Computed values

Task: estimate the SevenNet-l3i5 (machine-learned potential) result for GaNiMg₂O₆ (space group R3).
Answer: shear modulus (Hill average) 45.43 GPa, Young's modulus (Hill average) 124.3 GPa, elastic constant C11 241.9 GPa, elastic constant C12 141.5 GPa, elastic constant C13 117.8 GPa and elastic constant C33 194.2 GPa

Q: What does PET-OMat-S (machine-learned potential) give for Al₂NP (space group Cm)?
A: The shear modulus (Hill average) is 66.08 GPa, the Young's modulus (Hill average) is 167.3 GPa, the Poisson's ratio (Hill average) is 0.266, the Vickers hardness (empirical estimate) is 9.979 GPa, the longitudinal speed of sound in a polycrystal is 8.702 km/s and the transverse speed of sound in a polycrystal is 4.916 km/s.

Task: estimate the SevenNet-l3i5 (machine-learned potential) result for AlCoCr₆ (space group P4/mmm).
Answer: shear modulus (Hill average) 14.05 GPa, Young's modulus (Hill average) 41.12 GPa, elastic constant C11 216.7 GPa, elastic constant C12 143.7 GPa, elastic constant C13 183.4 GPa and elastic constant C33 249.4 GPa

Q: What does PBEsol give for Co₃P₂O₈ (space group P1̄)?
A: The shear modulus (Hill average) is 33.39 GPa, the Young's modulus (Hill average) is 88.89 GPa, the largest spin moment on one atom is 2.553 μB, the Poisson's ratio (Hill average) is 0.331, the longitudinal speed of sound in a polycrystal is 5.594 km/s and the transverse speed of sound in a polycrystal is 2.812 km/s.
In experiments on Co3P2O8 (P21/c), the ordered moment is 3.49 μB (single crystal, for Co, 4.2 K, single-crystal neutron diffraction).

Q: What does WC give for RhRbS₂ (space group R3̄m)?
A: The shear modulus (Hill average) is 38.60 GPa, the Young's modulus (Hill average) is 98.44 GPa, the elastic constant C11 is 155.1 GPa, the elastic constant C12 is 48.83 GPa and the elastic constant C13 is 44.42 GPa.

Q: What does CHGNet 0.3.0 (machine-learned potential) give for RuFeO₄ (space group Imm2)?
A: The shear modulus (Hill average) is 47.53 GPa, the Young's modulus (Hill average) is 126.6 GPa, the Poisson's ratio (Hill average) is 0.331, the longitudinal speed of sound in a polycrystal is 5.769 km/s, the transverse speed of sound in a polycrystal is 2.898 km/s and the elastic Debye temperature is 437.7 K.

Q: What does PBEsol give for PbZn₂Se₄ (space group I4̄2m) (remark: doubtful: differences from other cells or methods may come from unequal k-meshes, smearings or other settings)?
A: The shear modulus (Hill average) is 17.19 GPa, the Young's modulus (Hill average) is 43.44 GPa, the elastic constant C11 is 41.14 GPa, the elastic constant C12 is 20.56 GPa, the elastic constant C13 is 25.96 GPa and the elastic constant C33 is 53.65 GPa.

Task: estimate the SevenNet-0 (machine-learned potential) result for TaSr₆Se₈ (space group Fm3̄m).
Answer: shear modulus (Hill average) 16.51 GPa, Young's modulus (Hill average) 42.32 GPa, elastic constant C11 67.22 GPa, elastic constant C12 14.90 GPa, elastic constant C44 12.02 GPa and Poisson's ratio (Hill average) 0.282

Task: estimate the PBEsol result for TiRb₂ClBr₅ (space group I4mm).
Answer: shear modulus (Hill average) 6.71 GPa, Young's modulus (Hill average) 17.20 GPa, elastic constant C11 23.47 GPa, elastic constant C12 5.76 GPa and elastic constant C13 10.25 GPa

Task: estimate the r2SCAN result for YTlSe2 (space group R-3m) (on the lattice of ScTlSe2).
Answer: shear modulus (Hill average) 32.75 GPa, Young's modulus (Hill average) 84.19 GPa, elastic constant C11 108.0 GPa, elastic constant C12 36.31 GPa and elastic constant C13 47.33 GPa

Task: estimate the SevenNet-l3i5 (machine-learned potential) result for GaNi₂Co (space group P4/mmm).
Answer: shear modulus (Hill average) 67.84 GPa, Young's modulus (Hill average) 181.0 GPa, elastic constant C11 219.4 GPa, elastic constant C12 160.2 GPa, elastic constant C13 157.6 GPa and elastic constant C33 248.1 GPa

Q: What does PBEsol give for palladium diphosphide (space group Pa3̄)?
A: The shear modulus (Hill average) is 94.03 GPa, the Young's modulus (Hill average) is 236.2 GPa, the elastic constant C11 is 345.6 GPa, the elastic constant C12 is 68.89 GPa and the elastic constant C44 is 72.28 GPa.

Q: What does SevenNet-l3i5 (machine-learned potential) give for CsRbO2 (space group C2/c)?
A: The shear modulus (Hill average) is 10.83 GPa, the Young's modulus (Hill average) is 28.42 GPa, the Poisson's ratio (Hill average) is 0.312, the longitudinal speed of sound in a polycrystal is 3.079 km/s, the transverse speed of sound in a polycrystal is 1.610 km/s and the elastic Debye temperature is 183.7 K.

Q: What does SevenNet-l3i5 (machine-learned potential) give for Mg₆AuCu₃ (space group Amm2)?
A: The shear modulus (Hill average) is 16.14 GPa, the Young's modulus (Hill average) is 44.19 GPa, the Poisson's ratio (Hill average) is 0.369, the longitudinal speed of sound in a polycrystal is 3.915 km/s, the transverse speed of sound in a polycrystal is 1.784 km/s and the elastic Debye temperature is 230.8 K.

Task: estimate the PET-OMat-S (machine-learned potential) result for Pt₅Ta₄ (space group I4/mmm).
Answer: shear modulus (Hill average) 74.59 GPa, Young's modulus (Hill average) 201.9 GPa, elastic constant C11 301.6 GPa, elastic constant C12 200.2 GPa, elastic constant C13 193.8 GPa and elastic constant C33 288.0 GPa

Q: What does EAM (force field) give for Mo₅Ti₃ (space group P4/mmm)?
A: The shear modulus (Hill average) is 93.46 GPa, the Young's modulus (Hill average) is 241.7 GPa, the energy relative to the Cmmm structure is -2.14 meV/atom, the Poisson's ratio (Hill average) is 0.293, the longitudinal speed of sound in a polycrystal is 6.315 km/s and the transverse speed of sound in a polycrystal is 3.416 km/s.

Task: estimate the PET-OMat-S (machine-learned potential) result for TlAg₄Sc₅ (space group P4/mmm).
Answer: shear modulus (Hill average) 25.80 GPa, Young's modulus (Hill average) 69.37 GPa, elastic constant C11 91.38 GPa, elastic constant C12 67.31 GPa, elastic constant C13 65.55 GPa and elastic constant C33 89.51 GPa

Task: estimate the SevenNet-0 (machine-learned potential) result for SnCdLi₂S₄ (space group I4̄2m).
Answer: shear modulus (Hill average) 15.13 GPa, Young's modulus (Hill average) 39.50 GPa, elastic constant C11 49.85 GPa, elastic constant C12 32.00 GPa, elastic constant C13 25.61 GPa and elastic constant C33 41.19 GPa

Task: estimate the PET-OMat-S+D3(BJ) (machine-learned potential) result for Ga5NPAs3 (space group Cm).
Answer: shear modulus (Hill average) 49.51 GPa, Young's modulus (Hill average) 123.1 GPa, Poisson's ratio (Hill average) 0.243, Vickers hardness (empirical estimate) 7.476 GPa, longitudinal speed of sound in a polycrystal 5.276 km/s and transverse speed of sound in a polycrystal 3.073 km/s

Q: What does PET-MAD-S 1.6+D3(BJ) (machine-learned potential) give for LiClF₆ (space group R3̄)?
A: The shear modulus (Hill average) is 8.61 GPa, the Young's modulus (Hill average) is 22.13 GPa, the elastic constant C11 is 21.25 GPa, the elastic constant C12 is 8.23 GPa, the elastic constant C13 is 11.32 GPa and the elastic constant C33 is 73.62 GPa.

Q: What does PET-OMat-S (machine-learned potential) give for Cu2Hf3Si4 (space group C2/m)?
A: The shear modulus (Hill average) is 67.99 GPa, the Young's modulus (Hill average) is 176.9 GPa, the Poisson's ratio (Hill average) is 0.301, the longitudinal speed of sound in a polycrystal is 5.090 km/s, the transverse speed of sound in a polycrystal is 2.717 km/s and the elastic Debye temperature is 362.2 K.

Task: estimate the SevenNet-0 (machine-learned potential) result for Bi₂Ca₂O₇ (space group C2/m).
Answer: shear modulus (Hill average) 16.52 GPa, Young's modulus (Hill average) 45.56 GPa, Poisson's ratio (Hill average) 0.379, longitudinal speed of sound in a polycrystal 4.101 km/s, transverse speed of sound in a polycrystal 1.811 km/s and elastic Debye temperature 231.0 K

Task: estimate the PET-OMat-S (machine-learned potential) result for Li2S (space group Pnma).
Answer: shear modulus (Hill average) 18.36 GPa, Young's modulus (Hill average) 47.74 GPa, energy relative to the Fm-3m structure 54.20 meV/atom, Poisson's ratio (Hill average) 0.300, longitudinal speed of sound in a polycrystal 6.040 km/s and transverse speed of sound in a polycrystal 3.229 km/s

Task: estimate the PET-MAD-S 1.6 (machine-learned potential) result for W₅Se₈ (space group C2/m).
Answer: shear modulus (Hill average) 43.84 GPa, Young's modulus (Hill average) 113.6 GPa, Poisson's ratio (Hill average) 0.295, longitudinal speed of sound in a polycrystal 3.881 km/s, transverse speed of sound in a polycrystal 2.091 km/s and elastic Debye temperature 257.1 K